{"formula": "Li4Al3Ge3O12Br", "sg": "P-43n", "xc": "r²SCAN", "dω_max/dP [cm-1/GPa]": 3.4, "Grüneisen parameter of the highest-frequency mode": 0.21, "minimum mode Grüneisen parameter for frequencies at or above 50 cm-1": -1.1, "bulk modulus (K) [GPa]": 56}
{"formula": "Hf2Ru3Sb2", "sg": "R3m", "xc": "r²SCAN", "vibrational Helmholtz energy A_vib at 50 K [meV atom⁻¹]": 30, "vibrational Helmholtz energy A_vib at 100 K [meV atom⁻¹]": 26, "vibrational Helmholtz energy A_vib at 200 K [meV atom⁻¹]": 8, "vibrational Helmholtz energy A_vib at 298 K [meV atom⁻¹]": -21, "vibrational Helmholtz energy A_vib at 600 K [meV atom⁻¹]": -154, "vibrational Helmholtz energy A_vib at 1000 K [meV atom⁻¹]": -390}
{"formula": "2H-copper indium oxide", "case": "holes", "xc": "HSE06+SOC", "maximum S²σ/τ at 300 K [×10¹⁰ W/(m K² s)]": 30, "maximum S²σ/τ at 600 K [×10¹⁰ W/(m K² s)]": 59, "maximum S²σ/τ at 900 K [×10¹⁰ W/(m K² s)]": 80}
{"formula": "SrLaNiRuO6", "sg": "Pc", "case": "at 600 K", "xc": "r2SCAN+U", "wavenumber below which modes carry 50% of the heat in a polycrystal with 100 nm grains [cm-1]": 61, "wavenumber below which modes carry 90% of the heat in a polycrystal with 100 nm grains [cm-1]": 221}
{"formula": "alpha-cristobalite germanium oxide", "sg": "P41212", "xc": "r²SCAN", "ion-clamped dielectric constant": 2.78, "ionic dielectric constant ε_ion": 2.56, "refractive index": 1.67, "optical birefringence": 0.005, "below-gap reflectance": 0.063, "α_e [Å³ per formula unit]": 3.92, "measured": "GeO2 (P42/mnm): electronic permittivity = 4.1 (in the basal plane); GeO2 (hexagonal, P3121): size of the birefringence = 0.04; GeO2 (quartz, P3121): refractive index = 1.735"}
{"formula": "Y3AlO6", "sg": "Cmc21", "case": "at 600 K", "xc": "r²SCAN", "cutoff frequency for 50% of the phonon heat transport [cm-1]": 71, "cutoff frequency for 90% of the phonon heat transport [cm-1]": 257}
{"formula": "Cu6ZnGe", "sg": "P-6m2", "xc": "r²SCAN", "superconducting T_c for a Coulomb pseudopotential of 0.10 [K]": 0.00, "superconducting T_c for a Coulomb pseudopotential of 0.16 [K]": 0.00}
{"formula": "low-temperature monoclinic barium bismuth oxide", "sg": "P21/c", "xc": "r2SCAN+SOC", "remark": "The undoped crystal's own electrons and holes change the coefficient by 10 μV/K or more up to 10¹⁸ per cm³ at 300 K, up to 10²⁰ at 600 K and up to 10²⁰ at 900 K, and the second set's often at heavier doping and lower temperature too. Those values, of which some even have their sign reversed, hang on the gap, and on giving electrons and holes the same relaxation time. r2SCAN usually makes a gap too narrow. HSE06 gives these bands a gap of 0.60 eV", "thermoelectric power of the undoped crystal along its least conducting principal axis at 300 K [μV/K]": -308, "thermoelectric power of the undoped crystal along its least conducting principal axis at 600 K [μV/K]": -145, "thermoelectric power of the undoped crystal along its least conducting principal axis at 900 K [μV/K]": -100}
{"formula": "La3Fe2O10", "sg": "C2/m", "xc": "r2SCAN+U", "root-mean-square displacement of La along one axis at 298 K [Å]": 0.091, "root-mean-square displacement of Fe along one axis at 298 K [Å]": 0.070, "root-mean-square displacement of O along one axis at 298 K [Å]": 0.091}
{"formula": "TmMgIn", "sg": "P-62m", "xc": "r²SCAN", "phonon energy at 50% accumulation of the 77 K electrical resistivity [meV]": 9.8}
{"formula": "lautite (CuAsS)", "sg": "Pnma", "xc": "r²SCAN", "average phonon frequency of the Cu atoms [cm-1]": 126, "average phonon frequency of the As atoms [cm-1]": 175, "average phonon frequency of the S atoms [cm-1]": 268}
{"formula": "ZnIn2VO6", "sg": "P1", "case": "T = 600 K", "xc": "r2SCAN+U", "lattice contribution to the thermal conductivity [W/mK]": 2.9, "monoisotopic lattice thermal conductivity [W/mK]": 2.9, "κ_lat (grain size 100 nm) [W/mK]": 2.3, "lattice contribution to the thermal diffusivity [mm²/s]": 0.87, "isochoric heat capacity per unit volume [MJ/(m³ K)]": 3.36, "heat-capacity-weighted mean anharmonic linewidth relative to frequency (%)": 5.7}